Q: What does r2SCAN give for Fe1 Se4 V2 in I4₁md, #109?
A: The mass density is 5.34 g/cc, the E_compound − E_competing phases is 49 meV atom⁻¹ and the crystal binding energy relative to isolated atoms is 4.23 eV/atom.

Task: estimate the r2SCAN+rVV10 result for Fr2 Ge1 Hg1 Te4 in I4̄2m, #121.
Answer: mass density 6.48 g/cc

Q: What does r2SCAN give for Au1 Cs1 O2 in Pmmm, #47?
A: The mass density is 7.60 g/cc and the crystal binding energy relative to isolated atoms is 3.26 eV/atom.

Task: estimate the PBE result for In7 Pd3 in Im3̄m, #229.
Answer: average volume per atom 22.2 Å3/atom

Q: What does PBE force theorem, Monte Carlo give for Cu4 In1 Mn1 in P6₃mc, #186 (transition: Curie)?
A: The TC (magnetic force theorem) is 111 K.
In experiments on Cu4 In1 Mn1 (P63mc), the Curie temperature is 540 K.

Q: What does r2SCAN+U give for Mn3 Ni2 O8 in P4₃32, #212?
A: The mass density is 5.09 g/cc and the E_compound − E_competing phases is 101 meV atom⁻¹.

Q: What does r2SCAN give for Ni1 O4 Os1 in Cmcm, #63?
A: The mass density is 6.96 g/cc and the crystal binding energy relative to isolated atoms is 5.01 eV/atom.

Task: estimate the PBE result for Au4 Cu1 Hf5 in P4/n, #85.
Answer: E_compound − E_competing phases 9 meV atom⁻¹

Q: What does r2SCAN give for Cu1 K2 S4 Ta1 in Fddd, #70?
A: The mass density is 3.52 g/cc, the E_compound − E_competing phases is -4 meV atom⁻¹ and the crystal binding energy relative to isolated atoms is 4.43 eV/atom.

Q: What does r2SCAN+rVV10 give for Cl1 O2 Ta1 in Imm2, #44?
A: The formation energy per atom is -2.65 eV/atom.

Task: estimate the r2SCAN+U result for LiCo3Fe2O8 in R-3m.
Answer: formation energy per atom -1.50 eV/atom

Q: What does r2SCAN+U give for Cr1 F6 Li3 in P3̄1m, #162?
A: The average volume per atom is 11.3 Å3/atom.

Task: estimate the r2SCAN result for Al1 Os1 U1 in Cmcm, #63.
Answer: maximum on-site magnetic moment 1.45 Bohr magnetons, net magnetization 0.00 T, abs(P(EF)) 0.0 % and energy gain of the FM state over the most stable alternative spin configuration -11 meV per magnetic atom

Q: What does r2SCAN give for B2 Fe3 Hf1 in P6/mmm, #191 (spin polarization neglected)?
A: The formation energy per atom is -0.22 eV/atom.

Task: estimate the r2SCAN+U+rVV10 result for Cl2 V1 in Pnnm, #58.
Answer: average volume per atom 20.8 Å3/atom

Task: estimate the r2SCAN result for O13 V6 in Cm, #8.
Answer: maximum on-site magnetic moment 1.31 Bohr magnetons, net magnetization 0.20 T, abs(P(EF)) 100 % and energy gain of the FM state over the most stable alternative spin configuration 6 meV per magnetic atom